First-principles data

B4N3P (space group R-3m), +3% shear strain between [1-100] and [11-20] by GFN1-xTB (tight binding) => calculated min. direct gap 2.369 eV
ordered Hf0.5Ti0.5O2 (space group #12) by LAK => calculated min. direct gap 3.918 eV
SnHfPb2O6 (space group #107) by HSE06 => calculated min. direct gap 3.829 eV
InY2N3 (space group #164) by HSE06@PBE => calculated min. direct gap 1.933 eV
Ge2CN4 (space group #41), with the lattice vectors of Si2CN4 by GLLB-SC => calculated min. direct gap 5.508 eV
LiBF4 (space group #215) by PBE => calculated min. direct gap 8.939 eV
NbLiO3 (space group #99) by HSE06 => calculated min. direct gap 3.980 eV [lab value: NbLiO3 (R3c): smallest direct gap 4.0 eV (single crystal, 298 K, direct transition)]
GaSc2YN4 (space group #119) by LAK => calculated min. direct gap 1.268 eV
GaInS3 (space group #12), -0.5% (001) biaxial strain by HSE06@PBE => calculated min. direct gap 1.858 eV [lab value: unstrained GaInS3 (P61): band gap 2.73 eV (imaging spectroscopic ellipsometry)]
ordered W0.25Mo0.75Te2 (space group #25) by rev-vdW-DF2 => calculated min. direct gap 0.808 eV
Li2MgSi2O6 (space group R-3) by HSE06@PBE => calculated min. direct gap 5.580 eV
SnTiS4 (space group #82), uniaxial strain ε = +3% along [001] by GW (G0W0@PBE) => calculated min. direct gap 2.274 eV
GaP (space group #216), with the lattice vectors of GaAs by HSE06+D3(BJ) => calculated min. direct gap 1.440 eV [lab value: unstrained GaP (F-43m): smallest direct gap 2.9 eV (300 K)]
cubic ZrOS, +2.25% (001) biaxial strain by HSE06@PBE => calculated min. direct gap 4.334 eV
B1 NaH, (001)-plane biaxial strain: -2.25%, cell clamped out of plane by PBEsol => calculated min. direct gap 4.606 eV
ordered Sc0.5In0.25Al0.25N (space group #65), uniaxial ε_[100] = +2%, ε_⊥ = 0 by PBEsol => calculated min. direct gap 0.813 eV
In3P2Sb (space group Imm2) by HSE06+D3(BJ) => calculated min. direct gap 0.639 eV
wurtzite AlAs (space group P63mc), +3.6% biaxial strain in the (10-10) plane by HSE06@PBE => calculated min. direct gap 1.990 eV [lab value: unstrained AlAs (cubic, F-43m): smallest direct gap 2.95 eV]
Ba8NBi4F (space group #12), uniaxial strain ε = +1% along [001] by LDA => calculated min. direct gap 0.223 eV
AlGaInSb3 (space group #8), starting from monoclinic Cm structure 1 by HSE06@PBE => calculated min. direct gap 0.679 eV
wurtzstannite SnZnAg2S4 by PBE0@PBE => calculated min. direct gap 2.199 eV
rock-salt SrSe (space group Fm-3m) by HSE06@PBE => calculated min. direct gap 3.765 eV [lab value: smallest direct gap 4.47 eV (NaCl type, single crystal, 2 K, direct gap at X point)]
La2ScAlO6 (space group R-3), -0.8% biaxial strain in the (0001) plane by SCAN => calculated min. direct gap 5.035 eV
InSb-I by LAK (remark: doubtful: the gap is so narrow that the bands may be crossed or inverted) => calculated min. direct gap 0.050 eV [lab value: band gap 0.18 eV (zincblende, 298 K)]